First-principles data

r²SCAN+D4 predicts that In2AlP2As (P3m1) has a theoretical direct band gap of 1.169 eV.

PBEsol gives BaCaSn2O6 (P4/mmm, no. 123) an electron band mass of 0.17 mₑ.

PET-MAD-S 1.6 (machine-learned potential) gives Zr2GeSiO8 (Cmm2, no. 35) an average volume per atom of 10.6 Å³ per atom.

In the lab, ZrC (Fm-3m) shows a zone-centre TO phonon of 13 THz, or 434 cm⁻¹ (zone-centre optical mode, TO and LO not distinguished). r2SCAN gives rock salt zirconium carbide (Fm-3m, no. 225) (remark: without LO-TO splitting) a highest phonon wavenumber at q = 0 (without LO–TO splitting) of 406 cm-1.

PET-MAD-S 1.6 (machine-learned potential) gives SnSi5C2Ge4 (Cm, no. 8) (+0.8% uniaxial strain along [100]) an average volume per atom of 18.2 Å³ per atom.

PBEsol predicts that MnPtCoNi5 (Pmmm, no. 47) has a magnetic moment per atom of 0.97 Bohr magnetons per atom.

LDA predicts that InGaSSe (P3m1) has a harmonic average of the effective mass of holes over crystal directions of 0.172 mₑ.

r2SCAN gives RbKRhF6 (F-43m) (+1.5% uniaxial strain along [001]) a largest single-site spin moment (m_max) of 0.771 μ_B.

r2SCAN predicts that Na4RuPtSb4 (C2/m, no. 12) has an average volume per atom of 25.3 Å³ per atom.

rev-vdW-DF2 gives SnGeS2 (P1) (remark: doubtful) an electron band mass of 0.32 mₑ.

revPBE predicts that HfCoSi (F-43m) has an electronic density of states near the Fermi level (within about 0.2 eV) of 1.335 states/eV per atom, a Fermi-surface average of v_F of 1.854 10⁵ m/s, a near-E_F spin polarization of -27.96 % and a largest single-site spin moment (m_max) of 0.451 μ_B.

PBEsol gives rhombohedral KNbO3 (R3m) (+1% uniaxial strain along [11-20]) an electron band mass of 0.54 mₑ.

In experiments on CdTe (F-43m), the volume is 34.01 Å³/atom (diffraction). LDA predicts that rock-salt CdTe (Fm-3m) has an average volume per atom of 26.6 Å³ per atom.

PBEsol predicts that ZrRuN2 (R-3m) (+3.6% shear strain between [0001] and [1-100]) has an avg. NN distance r_NN of 2.142 Å, a minimum first-shell coordination distance d_min of Ru of 2.119 Å and a d_max from Ru to its first coordination shell of 2.164 Å.

PBE gives a sheet of ZrVS4 a WF of 5.77 eV.

PBE predicts that K2ZnZrSe4 (F-43m, no. 216) (remark: doubtful) has a harmonic average of the effective mass of holes over crystal directions of 1.217 mₑ.

PBE gives RuPtIr2Si8 (P2/m, no. 10) (at 2.5 GPa) a theoretical electronic band gap of 0.00 eV.

LDA predicts that GaAlAsSb (P3m1, no. 156) (-1.6% uniaxial strain along [0001]) has a min. optical phonon freq. at Γ (imag. as negative) of 47.05 cm-1.

PBE gives Cd3S2Se (P3m1) (-1.5% biaxial strain in the (0001) plane) a harmonic average of the effective mass of holes over crystal directions of 0.308 mₑ, an E(ε) − E(0) of 3.552 meV/atom and a mean biaxial stress (tension positive) of -1.320 GPa.

r2SCAN gives a sheet of WMoTe4 (-2% uniaxial strain along a shortest lattice vector) a total density of states (TDOS) at E_F of 0.181 states/eV per atom, an E(ε) − E(0) of 3.812 meV/atom and an in-plane uniaxial stress (+ tensile, − compressive) of -1.619 N/m.

r2SCAN predicts that Ti2MoAlC2 (P63mc) (-3% biaxial strain in the (11-20) plane) has a lattice parameter a of 2.989 Å, a c lattice constant of 17.97 Å, a ρ of 5.665 g cm⁻³, an avg. NN distance r_NN of 2.171 Å, a minimum first-shell coordination distance d_min of C of 2.035 Å and a d_max from C to its first coordination shell of 2.187 Å.

PBE predicts that VSnS4 (Cmmm, no. 65) has a magnetic moment per atom of 0.18 Bohr magnetons per atom.

PBEsol predicts that Cr3Ru3P2 (Pm, no. 6) has a lattice parameter a of 4.840 Å, a unit-cell parameter b of 2.814 Å, a c lattice constant of 7.287 Å, a ρ of 8.719 g cm⁻³, an avg. NN distance r_NN of 2.329 Å and a β angle of the conventional unit cell of 90.48 degrees.

r²SCAN+rVV10 predicts that a sheet of TiVS4 (on the lattice of HfVS4) has a magnetic moment per atom of 0.17 Bohr magnetons per atom.

GFN1-xTB (tight binding) gives InGa2P3 (P3m1, no. 156) (-3.6% biaxial strain in the (11-20) plane, other dimensions held) (remark: without LO-TO splitting) a highest phonon wavenumber at q = 0 (without LO–TO splitting) of 408 cm-1.

In the lab, unstrained CrN (fcc, Fm-3m) shows a density of 6.12 g/cm³. LDA predicts that CrN (I4/mmm) (-2.4% biaxial strain in the (001) plane) has a lattice parameter a of 2.776 Å, a c lattice constant of 4.043 Å, a ρ of 7.038 g cm⁻³, an avg. NN distance r_NN of 1.963 Å, a minimum first-shell coordination distance d_min of N of 1.963 Å and a d_max from N to its first coordination shell of 2.022 Å.

revPBE gives TlNaCl2 (P4/mmm, no. 123) an average volume per atom of 27.4 Å³ per atom.

SCAN gives SnGe2SiO8 (P2, no. 3) (remark: doubtful) a harmonic average of the effective mass of holes over crystal directions of 2.097 mₑ.

PBEsol predicts that FeCoB (Ima2, no. 46) (+1.5% biaxial strain in the (001) plane) has a lattice parameter a of 4.210 Å, a unit-cell parameter b of 5.050 Å, a c lattice constant of 4.908 Å, a ρ of 7.994 g cm⁻³, an avg. NN distance r_NN of 2.114 Å and a minimum first-shell coordination distance d_min of B of 2.105 Å.

r2SCAN gives CoAl2B6 (R-3m, no. 166) (remark: not the ground state) a theoretical electronic band gap of 0.00 eV.

Experimentally, unstrained ZnSe (F-43m) has a bulk modulus of 61.8 GPa. SevenNet-0 (machine-learned potential) gives zinc selenide (P63mc, no. 186) (on the lattice of ZnS) a bulk modulus B_0 of 106 GPa.

WC gives Ta9Co2S6 (P-62m) an electronic density of states near the Fermi level (within about 0.4 eV) of 0.513 states/eV per atom.